DFT results

| formula | symmetry | system | functional | result | expt. |
|---|---|---|---|---|---|
| CsCoC₄O₄ | I4̄, #82 | -0.5% isotropic strain within the (001) plane | r²SCAN | unit-cell edge length a 8.285 angstrom; cell parameter along the c axis 5.342 angstrom; ρ 2.752 g/cm³; average distance from each atom to its closest neighbor 1.423 angstrom; shortest Co nearest-neighbour distance 1.739 angstrom; maximum first-shell bond length around cobalt 1.739 angstrom | - |
| C26H12F2N2O4 | P21/c | at 0.5 GPa | HSE06+D3 | unit-cell edge length a 15.61 angstrom; lattice parameter b 8.544 angstrom; cell parameter along the c axis 6.892 angstrom; ρ 1.657 g/cm³; average distance from each atom to its closest neighbor 1.195 angstrom; shortest H nearest-neighbour distance 1.081 angstrom | C26H12F2N2O4 (P21/c): a = 16.538, b = 8.393, c = 7.205 Å (single crystal, 295 K, single-crystal X-ray diffraction, on the paper's own axes) |
| Ni2RuAl4 | R3m | - | r²SCAN | unit-cell edge length a 2.761 angstrom; cell parameter along the c axis 42.80 angstrom; ρ 5.755 g/cm³; average distance from each atom to its closest neighbor 2.475 angstrom | - |
| YPt₂B₂C | I4/mmm, #139 | -1% strain applied along the [001] axis | r²SCAN | unit-cell edge length a 3.787 angstrom; cell parameter along the c axis 10.70 angstrom; ρ 11.10 g/cm³; average distance from each atom to its closest neighbor 1.928 angstrom; shortest C nearest-neighbour distance 1.466 angstrom; maximum first-shell bond length around carbon 1.466 angstrom | unstrained YPt2B2C (I4/mmm): a = 3.79, c = 10.71 Å |